{"compound": "PrPd2P2", "space_group": "I4/mmm", "method": "DFT-r2SCAN", "atomic volume [A^3/atom]": 17.3}
{"compound": "AgIn3Sb2Te2", "space_group": "P-4m2", "method": "r²SCAN+rVV10", "atomic volume [A^3/atom]": 34.1}
{"compound": "Ni2PbSi", "space_group": "P21/c", "system": "no spin", "method": "DFT-r2SCAN", "atomic volume [A^3/atom]": 15.2}
{"compound": "Fe3Pt", "space_group": "No. 187", "method": "DFT-r2SCAN", "atomic volume [A^3/atom]": 13.3, "measured": "Fe3Pt (Pm-3m): volume 12.97 Å³/atom (diffraction)"}
{"compound": "magnesium metaborate", "space_group": "No. 60", "method": "r²SCAN+rVV10", "atomic volume [A^3/atom]": 9.6}
{"compound": "Sc2ZnN", "space_group": "Cmcm", "method": "DFT-r2SCAN", "atomic volume [A^3/atom]": 15.1}
{"compound": "germanium monosulfide", "space_group": "No. 63", "method": "r²SCAN+rVV10", "atomic volume [A^3/atom]": 20.1, "measured": "GeS (Pnma): volume 20.48 Å³/atom (diffraction)"}
{"compound": "SrIn2P2", "space_group": "No. 194", "method": "DFT-r2SCAN", "atomic volume [A^3/atom]": 26.4, "measured": "volume 25.86 Å³/atom (90 K, diffraction)"}